First-principles data

crystal; symmetry; system; theory; result; lab value
wurtsalt ZnZrN2; P3m1; +1.5% biaxial strain in the (0001) plane; PBEsol on HSE06 bands with spin–orbit coupling; "electron mobility at 300 K (mean over directions) 20.61 cm²/(V s); electron mobility at 300 K (in the strained plane, on average) 27.05 cm²/(V s); electron mobility at 300 K (normal to the strained plane) 7.732 cm²/(V s); hole mobility at 300 K (mean over directions) 99.10 cm²/(V s); hole mobility at 300 K (in the strained plane, on average) 125.3 cm²/(V s); hole mobility at 300 K (normal to the strained plane) 46.64 cm²/(V s)"; -
Ca2Al2Se5; P-3m1; +0.5% biaxial strain in the (0001) plane; rVV10; calculated smallest direct gap 0.504 eV; -
wurtzite MgTe; #186; +3% biaxial strain in the (0001) plane; DFT-PBEsol; volume 34.4 Å³ per atom; unstrained MgTe (P63mc): volume = 32.42 Å³/atom (diffraction)
Ge4SnTe5; #71; -; DFT-PBEsol; "shear modulus (Hill average) 38.36 GPa; Young's modulus (Hill average) 92.83 GPa; Poisson's ratio (Hill average) 0.210; longitudinal speed of sound in a polycrystal 4.013 km/s; transverse speed of sound in a polycrystal 2.431 km/s; elastic Debye temperature 267.3 K"; -
Sr2LaBiO6; R-3; -; DFT-r2SCAN; electron effective mass 0.69 electron masses; -
Y2BiTe; #166; -; DFT-HSE06; volume 30.1 Å³ per atom; -
Ba3SrZn2Bi2Sb2; #6; -; DFT-HSE06; formation energy -0.92 eV per atom; -
Rb2CsRhF6; #225; -; MS1; calculated band gap 3.18 eV; -